Calculated properties

Measurements on Fe3Ga (Fm-3m) find an ordered moment of 1.7 μB (for Fe). At the DFT (r2SCAN) level, D019 Fe3Ga in P63/mmc shows a max. atomic moment of 2.61 μB, a magnetization of 1.76 T, a magnitude of the spin polarisation P at the Fermi energy of 22 % and an energetic preference for ferromagnetism over the lowest-lying alternative ordering of 61 meV per magnetic atom.